First-principles data

PBE run on Mg3SbO6 (R3) finished: largest atomic moment = 0.20 μB, magnetisation = 0.10 T, size of the spin polarisation at Fermi level = 100 %, lead of parallel spins over the best other order = 8 meV per magnetic atom
r2SCAN run on Ac2NiTiO6 (R-3) finished: largest atomic moment = 1.63 μB, magnetisation = 0.00 T, lead of parallel spins over the best other order = -14 meV per magnetic atom
PBE run on KMnBr2Cl2 (R-3) finished: largest atomic moment = 3.46 μB, magnetisation = 0.23 T, lead of parallel spins over the best other order = 31 meV per magnetic atom
PBE run on CoMoTeO6 (P2_12_12) finished: largest atomic moment = 2.45 μB, magnetisation = 0.00 T, lead of parallel spins over the best other order = -40 meV per magnetic atom; vs observed: ordered moment = 3.444 μB (single crystal, for Co, 5 K, single-crystal neutron diffraction)
r2SCAN run on LiAg2F4 (C2/c) (remark: the magnetic order is undecided) finished: largest atomic moment = 0.34 μB, magnetisation = 0.00 T, size of the spin polarisation at Fermi level = 0.0 %, lead of parallel spins over the best other order = -1 meV per magnetic atom
r2SCAN+U run on LiNiVO4 (Cmcm) finished: largest atomic moment = 1.70 μB, magnetisation = 0.00 T, lead of parallel spins over the best other order = -2 meV per magnetic atom
r2SCAN+U run on Bi2MnFeO6 (C2/m) finished: largest atomic moment = 3.86 μB, magnetisation = 0.00 T, lead of parallel spins over the best other order = -60 meV per magnetic atom
r2SCAN+U run on RbFe2OF5 (Imma) finished: largest atomic moment = 4.06 μB, magnetisation = 0.00 T, lead of parallel spins over the best other order = -131 meV per magnetic atom
r2SCAN+U run on MgFeF6 (Cmmm) finished: largest atomic moment = 3.28 μB, magnetisation = 0.00 T, lead of parallel spins over the best other order = -12.1 meV per magnetic atom
r2SCAN+rVV10 run on SrFeSiO4 (I-4) finished: largest atomic moment = 3.23 μB, magnetisation = 0.00 T, lead of parallel spins over the best other order = -3.1 meV per magnetic atom
r2SCAN run on layered perovskite Na2Eu2Ti3O10 finished: largest atomic moment = 6.16 μB, magnetisation = 0.68 T, size of the spin polarisation at Fermi level = 100 %, lead of parallel spins over the best other order = 19 meV per magnetic atom
r2SCAN run on Na4Ni3ScO8 (C2/m) (remark: the magnetic order is undecided) finished: largest atomic moment = 0.86 μB, magnetisation = 0.21 T, size of the spin polarisation at Fermi level = 100 %, lead of parallel spins over the best other order = 0.0 meV per magnetic atom
r2SCAN run on NiRhO(AsO4) (C2/c) finished: largest atomic moment = 1.63 μB, magnetisation = 0.00 T, lead of parallel spins over the best other order = -16 meV per magnetic atom
r2SCAN+U run on Na2Fe2O5 (Pbam) finished: largest atomic moment = 3.31 μB, magnetisation = 0.00 T, size of the spin polarisation at Fermi level = 0.0 %, lead of parallel spins over the best other order = -37 meV per magnetic atom
r2SCAN run on V2O(BO3) (Pnma) finished: largest atomic moment = 1.82 μB, magnetisation = 0.00 T, size of the spin polarisation at Fermi level = 0.0 %, lead of parallel spins over the best other order = -43 meV per magnetic atom
r2SCAN+rVV10 run on CrSnF8 (Cmmm) (remark: the magnetic order is undecided) finished: largest atomic moment = 1.59 μB, magnetisation = 0.20 T, lead of parallel spins over the best other order = 0.0 meV per magnetic atom